r2SCAN+U gives CaCu(SeO3)2 [C2/c] a magnetic moment of 0.0 μB/atom.
DFT-r2SCAN gives alpha-Bi2O3 a density of 9.27 g/cm³, an energy above competing phases of -44 meV/atom and a cohesive energy of 3.90 eV/atom. As measured, it has a density of 9200 kg/m³ (monoclinic) and a cohesive energy of 1735.6 kJ/mol (298.15 K, enthalpy of atomisation at 298 K).
DFT-r2SCAN predicts that Pr2PdO4 [Cmce, no. 64] has a formation energy of -2.8 eV/atom.
DFT-PBEsol gives B20 FeGe a bulk modulus of 188 GPa. When FeGe (P213) is measured, the bulk modulus is 147 GPa (cubic B20, 82 K, high-pressure synchrotron powder diffraction).
r2SCAN+rVV10 predicts that Ga4GeSb2Se [I-42m, no. 121] has a density of 5.38 g/cm³, an energy above competing phases of 26 meV/atom and a cohesive energy of 3.30 eV/atom.
DFT-r2SCAN predicts that Sr4Zn [Cmcm, no. 63] has a volume of 47 Å³/atom.
r2SCAN+rVV10 gives the (213) surface of Si2BAs [I-42d] (remark: may be polar) a surface energy of 1.7 J/m2.
DFT-r2SCAN predicts that TbCdGa [P-62m] has a formation energy of -0.6 eV/atom.